We ran SevenNet-l3i5 (machine-learned potential) on Mn3Fe9Co4 (No. 47) (-0.75% uniaxial strain along [001]) and found that its volume is 11 Å³/atom.
When NiHg (No. 221) is calculated with DFT (LDA), the volume is 14 Å³/atom. Experimentally, NiHg (P4/mmm) has a volume of 13.98 Å³/atom (diffraction).